Computed values

LuInGa2O6 (P-3m1), on the lattice of ScInGa2O6 | MACE-MPA-0 (machine-learned potential) | B$_{0}$ 189 GPa
SnAl$_{3}$ (Cmmm) | GGA-PBEsol | B$_{0}$ 65 GPa
NiW (P4/mmm) | GGA-PBEsol | B$_{0}$ 285 GPa
NbMo (Imma) | PET-MAD-S 1.6 (machine-learned potential) | B$_{0}$ 151 GPa
MnMoCS (P-6m2) | MACE-MPA-0 (machine-learned potential) | B$_{0}$ 123 GPa
Hf$_{2}$MoNbN$_{4}$ (P$\bar{6}$m2) | PET-MAD-S 1.6 (machine-learned potential) | B$_{0}$ 244 GPa
L12 Au$_{3}$Ag | PET-OMat-S (machine-learned potential) | B$_{0}$ 122 GPa
ZrRh (Pm$\bar{3}$m) | MACE-MPA-0 (machine-learned potential) | B$_{0}$ 160 GPa
As (Pm-3m) | r2SCAN+rVV10 | B$_{0}$ 87 GPa; vs experiment: As (R-3m): bulk modulus = 41.2 GPa (single crystal, single-crystal X-ray diffraction in helium at room temperature)
Ba$_{2}$PbTiO$_{6}$ (P4/mmm) | MACE-MPA-0 (machine-learned potential) | B$_{0}$ 123 GPa
AuCu$_{2}$Sn$_{3}$ (P$\bar{3}$m1) | PET-OMat-S (machine-learned potential) | B$_{0}$ 75 GPa
LiAgSe (F$\bar{4}$3m) | PBE+D3(BJ) | B$_{0}$ 54 GPa
SnSi5 (P3m1), on the lattice of GeSi5 | GFN1-xTB (tight binding) | B$_{0}$ 101 GPa
InAl5P6 (Pmm2), on the lattice of InAl5As6 | PET-MAD-S 1.6 (machine-learned potential) | B$_{0}$ 52 GPa
W | MACE-MPA-0 (machine-learned potential) | B$_{0}$ 368 GPa; vs experiment: bulk modulus = 323.2 GPa (298 K, isothermal)
CdZnSe$_{2}$ (P$\bar{4}$m2) | GGA-PBE | B$_{0}$ 55 GPa
Al$_{3}$P$_{2}$As (P3m1) | MACE-MPA-0 (machine-learned potential) | B$_{0}$ 93 GPa
ScAlN$_{2}$ (P4/mmm) | GGA-PBEsol | B$_{0}$ 227 GPa
Sn3Si5 (Pm) | PET-OMAD-S (machine-learned potential) | B$_{0}$ 64 GPa
LiInSe$_{2}$ (P3m1) | PET-MAD-S 1.6 (machine-learned potential) | B$_{0}$ 31 GPa
B1 InN | GGA-PBE | B$_{0}$ 161 GPa; vs experiment: bulk modulus = 170 GPa
Bi$_{3}$SbS$_{6}$ (R$\bar{3}$m) | MACE-MPA-0+D3(BJ) (machine-learned potential) | B$_{0}$ 31 GPa
diamond cubic Si (Fd-3m) | DFT-LDA | B$_{0}$ 97 GPa; vs experiment: bulk modulus = 99 GPa (diamond)
cubic PbTiO3 (Pm-3m), started as Pm-3m | GGA-PBEsol | B$_{0}$ 190 GPa; vs experiment: PbTiO3 (tetragonal perovskite, P4mm): bulk modulus = 85.7 GPa (X-ray diffraction)
CrHfN2 (P4/mmm) | SevenNet-l3i5 (machine-learned potential) | B$_{0}$ 240 GPa
Pt (Fm-3m) | r²SCAN | B$_{0}$ 274 GPa; vs experiment: bulk modulus = 278.3 GPa (fcc)
Fe$_{3}$Ge$_{2}$ (P$\bar{6}$m2) | r²SCAN (remark: doubtful) | B$_{0}$ 138 GPa
Mg$_{2}$CdZnS$_{4}$ (Pm) | PET-OMat-S (machine-learned potential) | B$_{0}$ 57 GPa
β-FeSe (P4/nmm) | r2SCAN+rVV10 (remark: doubtful: the cells may be in different spin or electronic states, so their differences needn't come from the stated change) | B$_{0}$ 44 GPa; vs experiment: bulk modulus = 30 GPa (tetragonal, high-pressure X-ray diffraction)
HfSnO$_{4}$ (Cmmm) | GGA-PBE | B$_{0}$ 180 GPa
AlBNAs (P-6m2) | MACE-MPA-0+D3(BJ) (machine-learned potential) (remark: doubtful: it relaxed to a cell whose proportions differ from the given one's by over 8%) | B$_{0}$ 137 GPa
MgCdZn2O4 (I4/mmm) | MACE-MPA-0 (machine-learned potential) | B$_{0}$ 147 GPa